DFT results

Within DFT (PBE), CdPbSeTe (space group P3m1, trigonal) (lattice parameters set to CdHgSeTe values) is found to have a theoretical band gap of 0.35 eV.
Within rev-vdW-DF2, LaGaPb (space group P63/mmc) (on the lattice of LaCuPb) is found to have a density of states within about 0.2 eV of the Fermi level of 0.311 states/eV per atom.
Within Stillinger-Weber (force field), Zn2Hg2SeTe3 (space group Pmm2) is found to have a volume of 29.4 Å³/atom.
In experiments on ReO3 (Pm-3m), the volume is 13.02 Å³/atom (diffraction). ReO₃ (space group P6₃22, hexagonal) was studied in MACE-MPA-0 (machine-learned potential), where its volume equals 12.0 Å³/atom.
HfTi (space group C2) was studied in DFT (PBEsol), where its shortest distance from Ti to another atom equals 2.802 Å.
TaMoW₂CN₃ (space group P3m1, trigonal) was studied in r2SCAN meta-GGA, where its density of states at the Fermi level equals 0.292 states/eV per atom.
In the lab, Rh (Fm-3m) shows a volume of 13.75 Å³/atom (diffraction). Rh was studied in vdW-DF-cx, where its volume equals 13.6 Å³/atom.
Within PBE+D3, an ultrathin sheet of GaS is found to have a theoretical band gap of 2.44 eV.
Cd₃HgSTe₃ (space group Imm2, orthorhombic) was studied in DFT (PBEsol) (remark: doubtful: it includes the strain energy of another functional's geometry), where its energy relative to the R3m order equals -0.005 meV/atom.
Experimentally, unstrained Nd2CuO4 (I4/mmm) has a volume of 13.57 Å³/atom (293 K, diffraction). Nd₂CuO₄ (space group I4/mmm, tetragonal) (-0.75% (001) biaxial strain) was studied in r2SCAN meta-GGA, where its volume equals 13.0 Å³/atom.
Within WC, Zn₂CdGa₂GeO₈ (space group Cm, monoclinic) is found to have a mean electron effective mass of 0.15 m_e.
Within DFT (PBE), K2AgMnF6 (space group Fm-3m) is found to have a density of states within about 0.2 eV of the Fermi level of 0.224 states/eV per atom, a spin polarisation near the Fermi level of 100 % and a largest spin moment on one atom of 3.771 μB.